Q: What does r²SCAN give for a (100)-oriented film of LaScTe (lanthanum scandium telluride) (≈9-Å-thick layer with the outermost Sc substituted by Ta, indices in the ordered crystal's lattice basis)?
A: The work function is 2.94 eV.

Task: estimate the r²SCAN result for Sn3N4 (tin nitride) (I4_1/amd).
Answer: lattice constant a 6.397 Å and lattice constant c 9.045 Å

Q: What does PBE give for Cs2HI (P4/mbm)?
A: The bulk modulus is 8 GPa.

Q: What does PBEsol give for the (11-20) face of Al2CO (P-6m2) (6.9 Å slab)?
A: The electron affinity is 3.00 eV.

Q: What does optB88-vdW give for a sheet of PdTa2Se5 (Cmcm) (1 layer)?
A: The density of states within about 0.2 eV of the Fermi level is 0.217 states/eV per atom.

Task: estimate the PBEsol result for the (001) face of monoclinic HfO2 (10.5 Å slab) (remark: doubtful: it includes the strain energy of another functional's geometry).
Answer: surface energy 1.67 J/m²

Task: estimate the PBE result for the (001) face of Ta2NbGe6 (tantalum niobium germanide) (C222) (20.4 Å slab).
Answer: surface energy 1.72 J/m²

Q: What does revPBE give for intermetallic HfCoGa (P-62m)?
A: The density of states within about 0.4 eV of the Fermi level is 0.667 states/eV per atom.

Task: estimate the LDA result for a neutral vacancy on the sulfur sublattice (VS) in a sheet of Pt2STe (36-atom cell, μi = μi(pure element)).
Answer: defect formation energy 2.09 eV

Q: What does PBEsol give for substitutional germanium on the arsenic site (GeAs) in TaAs (tantalum arsenide) (I4_1md) (1 of 18 replaced)?
A: The substitution energy is 0.78 eV.

Task: estimate the HSE06 result for a two-dimensional crystal of rhombohedral Sb2Se3 (1 ML).
Answer: calculated smallest direct gap 1.231 eV
Measurements on bulk Sb2Se3 (Pnma) find a smallest direct gap of 1.22 eV.

Q: What does r2SCAN+rVV10 give for IrTe2 (C2/m) (under +0.75% of biaxial strain in the (11-20) plane)?
A: The density of states within about 0.4 eV of the Fermi level is 0.509 states/eV per atom.

Q: What does PBE give for the (010) face of Ga2Al3NP4 (Cm) (7.4 Å slab) (remark: doubtful: it includes the strain energy of another functional's geometry)?
A: The surface energy is 0.75 J/m².

Q: What does PBE give for the (110) face of intermetallic Ti2MoAl (Fm-3m) (4.4 Å slab)?
A: The work function is 4.24 eV.

Task: estimate the optB88-vdW result for a two-dimensional crystal of WMoSe3Te (Pmn2_1) (1 ML) (remark: doubtful).
Answer: electron affinity 4.08 eV

Q: What does LDA give for YGaSc3N5 (yttrium gallium scandium nitride) (Cm) (remark: doubtful: it includes the strain energy of another functional's geometry)?
A: The energy of mixing from Y2Sc3N5 and Ga2Sc3N5 in the C2/m structure is 33.92 meV/atom.

Q: What does PBEsol give for the (111) face of Ni3Si (nickel silicide) (Pm-3m) (4.0 Å slab)?
A: The density of states within about 0.2 eV of the Fermi level is 1.120 states/eV per atom.

Q: What does r2SCAN+rVV10 give for TiSnS3Se (Pm)?
A: The density of states within about 0.2 eV of the Fermi level is 0.125 states/eV per atom.

Task: estimate the PBEsol result for substitutional niobium on the tantalum site (NbTa) in BaTaS3 (barium tantalum sulfide) (P6_3/mmc) (25% Nb substitution) (remark: doubtful).
Answer: density of states within about 0.4 eV of the Fermi level 0.269 states/eV per atom

Q: What does PET-OMat-S+D3(BJ) (machine-learned potential) give for WMoS2Se2 (Cm)?
A: The volume is 18.7 Å³ per atom.

Q: What does PBE give for Ni4SiGe3 (Pm)?
A: The energy of formation is -0.35 eV per atom.

Task: estimate the PBE result for fct CoPt.
Answer: net moment 1.13 μB per atom
Experiment gives it a net moment of 1.2 μB/atom.

Task: estimate the PBE result for ilmenite-type LiNbO3.
Answer: hole mass (harmonic mean over directions) 1.912 m_e

Q: What does vdW-DF give for the (11-20) face of SiC (P-6m2) (7.7 Å slab) (remark: doubtful: it includes the strain energy of another functional's geometry)?
A: The surface energy is 1.88 J/m².
Measurements on SiC (hexagonal, P63mc) find a mean surface energy of 3 J/m².